| crystal | symmetry | system | theory | calculated band gap [eV] | lab value |
|---|---|---|---|---|---|
| BiRbZn | P-6m2, hexagonal | - | TASK | 0.00 | - |
| BiCuZn | F-43m, cubic | - | DFT (LDA) | 0.00 | - |
| Al2NiPt | P4/mmm, tetragonal | constrained to the RuPtAl2 lattice | WC | 0.00 | - |
| NiOZr3 | Cmcm, orthorhombic | +2% isotropic strain within the (001) plane | HISS | 0.00 | - |
| Co2Si | Fm-3m | -2% biaxial strain in the (001) plane | hybrid DFT (HSE06) | 0.00 | unstrained Co2Si (Pnma): band gap 0 eV (metallic, no gap) |
| bismuth oxyselenide (Bi2O2Se) | I4/mmm, tetragonal | pressure: 10 GPa | mBEEF | 0.82 | - |
| dicobalt carbide (Co2C) | Pnnm, orthorhombic | - | HISS | 0.00 | - |
| Br2Cl2CsCu2Tl | C2, monoclinic | - | BEEF-vdW | 2.98 | - |
| Sr2ScNbO6 | R-3 | on the lattice of Sr2ScBiO6 | DFT (r2SCAN) | 3.37 | - |
| AsIr2SbSe2 | P21, monoclinic | ε_[001] = -2.25%, uniaxial | rMGGAC | 1.55 | - |
| BiCuSn | P63mc, hexagonal | - | hybrid DFT (HSE06) | 0.00 | - |
| Mo2NiRh | Pmmm, orthorhombic | - | DFT-PBEsol | 0.00 | - |
| L10 PtZn | - | constrained to the MnPt lattice | SCAN | 0.00 | - |
| strontium zincate (SrZnO2) | R-3m, rhombohedral | - | hybrid DFT (HSE06) | 3.80 | SrZnO2 (Pnma): band gap 3.95 eV (nanostructure, optical absorption edge) |
| carbon (C) | Fd-3m, cubic | shear strain of +1.5% between the [110] and [001] directions | DD-r2SCANH | 5.51 | unstrained C (diamond, Fd-3m): band gap 5.4 eV (300 K) |
| Cl6InLi2Na | R3, rhombohedral | constrained to the Li2AgInCl6 lattice | DD-r2SCANH | 7.00 | - |
| CdI2-type vanadium(II) iodide | - | ε_[1-100] = -3%, uniaxial | r2SCAN+D3(BJ) | 1.91 | - |
| CWZr | P-62m, hexagonal | - | HSE12+SOC | 0.00 | - |
| molybdenum diarsenide (MoAs2) | C2/m, monoclinic | +1.6% isotropic strain within the (001) plane | HISS | 0.00 | unstrained MoAs2 (C2/m): band gap 0 eV (a metal, no gap) |
| ZrTiMoPd | F-43m | on the lattice of ZrTiMoCu | DFT (LDA) | 0.00 | - |
| HfO8TiZr2 | Pm, monoclinic | - | DFT-PBEsol | 3.41 | - |
| Mo4N3 | Cmmm, orthorhombic | - | hybrid DFT (HSE06) | 0.00 | - |
| Hf2ZnN | P63/mmc | at 4.5 GPa | hybrid DFT (HSE06) | 0.00 | - |
| AuLaSe2 | C2/m, monoclinic | -1% isotropic strain within the (001) plane | DFT-PBEsol | 0.88 | - |